CeRhAs in Pnma by MS2 => isotropic shear modulus 45.2 GPa, isotropic Young's modulus 121 GPa, isotropic Poisson's ratio 0.336, elastic constant C11 113 GPa, elastic constant C12 80.7 GPa, elastic constant C13 104 GPa
NaCl-type LiBr by PET-OMAD, harmonic, on a structure that the potential relaxed and DFT didn't => TO phonon at Γ 177 cm⁻¹; vs lab value: zone-centre TO phonon = 170.9 cm⁻¹ (300 K)
K2SiO3 in P21/c by revPBE (remark: it relaxed far from the starting structure) => volume 18.7 Å³ per atom; vs lab value: volume = 16.80 Å³/atom (diffraction)
ZrCl4 in P2/c by vdW-DF-cx => lattice constant a 6.413 Å, lattice constant b 7.528 Å, lattice constant c 6.212 Å, cell angle β 107.88 degrees; vs lab value: a = 6.361, b = 7.407, c = 6.256 Å (X-ray diffraction, on the paper's own axes)
ErCl3 in C2/m by revPBE+D3 => lattice constant a 6.748 Å, lattice constant b 11.651 Å, lattice constant c 6.306 Å, cell angle β 110.91 degrees
CuY2BaO5 in Pnma by PBEsol => volume 13.4 Å³ per atom; vs lab value: volume = 13.66 Å³/atom (293 K, diffraction)
orthorhombic LaScO3 in Pnma by r2SCANh => calculated least direct gap 5.51 eV; vs lab value: band gap = 6.0 eV (onset of optical conductivity)
anglesite (PbSO4) in Pnma by PBEsol => lattice constant a 8.426 Å, lattice constant b 5.395 Å, lattice constant c 6.962 Å; vs lab value: a = 8.48 Å (synchrotron powder XRD, on the paper's own axes)
MgTe2O5 in Pbcn by r2SCAN => cohesive energy 4.16 eV per atom
Cu3Mg(OH)6Cl2 in P-3m1 by RPBE (remark: in its own antiferromagnetic order) => magnetic moment 0.00 μB per atom
Ag3PO4 in P-43n by HSEsol => calculated least direct gap 1.83 eV
Re2C in P63/mmc by revTPSS => volume 11.4 Å³ per atom